Computed values

When unstrained AuI (P42/ncm) is measured, the volume is 32.48 Å³/atom (diffraction). Calculations on tetragonal gold(I) iodide (P4₂/ncm) (under biaxial strain of +1.5% in the (001) plane) with PBE+D3(BJ) yield a volume per atom of 31.8 Å^3/atom.
With PBE, we obtain for monoclinic Co₂NiPdPt₂ (C2/m) a cell parameter a of 8.284 angstrom, a b-axis lattice constant of 3.814 angstrom, a c of 5.302 angstrom, a crystallographic density Dx of 13.93 g/cc, a nearest-neighbor distance averaged over all atoms of 2.632 angstrom and a β angle of the conventional unit cell of 106.6 °.
Calculations on trigonal HgS₂Zn (P3m1) (under biaxial strain of -3.6% in the (0001) plane) with Stillinger-Weber (force field) (remark: without LO-TO splitting) yield a highest Γ-point phonon frequency of 458 cm-1.
With PBEsol, we obtain for rhombohedral LiNaNbPS₆ (R3) (remark: doubtful: it includes the strain energy of another functional's geometry) a heat of formation of -0.63 eV atom⁻¹.